Calculated properties

Crystal & Symmetry & Case & measured & Functional & Remark & Result \\
\hline
cubic aluminum arsenide (110) surface & - & 6.0 Å thick film & AlAs (F-43m): electron affinity = 3.5 eV (300 K) & PBE0@PBE & - & conduction band minimum below the vacuum level 4.51 eV \\
Pd3S2 & R32 & (10-11) surface, 17.5 Å film & - & PBEsol & - & surface energy σ 0.68 J/m² \\
monoclinic Ta$_2$PdSe$_6$ & C2/m, no. 12 & $\mathrm{S_{Se}}$ center (site 2 of 3), 1 of 18 replaced & - & r2SCAN+rVV10 & doubtful: it includes the strain energy of another functional's geometry & energy of substitution -0.42 eV \\
tetragonal La$_2$Pd$_2$PAsO$_2$ & P4mm, no. 99 & neutral $\mathrm{As_{P}}$ center, 32-site supercell, all Δμ = 0 relative to the elemental phases & - & MACE-MPA-0 (machine-learned potential) & - & energy of formation 0.12 eV \\
cubic VRuCoGa (110) surface & F$\bar{4}$3m, no. 216 & 4.1 Å thick film & - & PBEsol & - & total magnetic moment per atom 0.00 μB per atom \\
monoclinic Ir$_2$Co (100) surface & C2/m, no. 12 & 9.3 Å thick film & - & HSE06 & doubtful: it includes the strain energy of another functional's geometry & surface energy σ 2.86 J/m² \\
Sc4P3Te & P63/mmc & Se substituting for P (site 1 of 2), 1 in 18 & - & LDA & - & mean density of states in a window of roughly ±0.4 eV centred on E$_F$ 0.312 states/eV per atom \\
monoclinic CdZn$_5$SSe$_5$ & Cm, no. 8 & neutral $\mathrm{V_{Zn}}$ center (site 2 of 5), 36-site supercell, all Δμ = 0 relative to the elemental phases & - & LDA & doubtful: it includes the strain energy of another functional's geometry & energy of formation 3.44 eV \\
orthorhombic manganese aluminum (MnAl) & Pmma, no. 51 & (100) slab, 14.9 Å thick film & - & HSE06 & doubtful & work function φ 4.69 eV \\
orthorhombic V$_5$Au & Cmmm, no. 65 & neutral vanadium-on-gold antisite defect, supercell size: 24 atoms & - & MGGAC & - & mean density of states in a window of roughly ±0.4 eV centred on E$_F$ 1.023 states/eV per atom \\
CoPtNi3Al3 & P4mm & (110) surface, 10.0 Å film & - & LDA & - & work function φ 5.00 eV \\
CdSb2O6 & P-31m & neutral O vacancy, 27-atom cell & undoped CdSb2O6 (P-31m): band gap = 3.48 eV (powder, diffuse reflectance) & PBEsol & - & calculated largest energy gap near the Fermi level 1.328 eV; calculated energy gap between occupied and unoccupied states 1.328 eV \\
tetragonal ordered LaAs$_{0.5}$Sb$_{0.375}$P$_{0.125}$ & I4/mmm, no. 139 & - & - & PBEsol & - & calculated VBM–CBM gap 0.00 eV \\
HfS2 & Fd-3m & neutral Hf vacancy, 24-atom cell, S-rich & - & vdW-DF & doubtful: it includes the strain energy of another functional's geometry & energy of formation 2.62 eV \\
Pu2Pd2In & P4/mbm & (101) surface, 3.5 Å film & - & LDA & not the ground state & work function φ 3.27 eV \\
tetragonal Ca$_4$GeTe$_5$ & I4, no. 79 & - & - & TPSS & - & heat of formation -1.40 eV/atom \\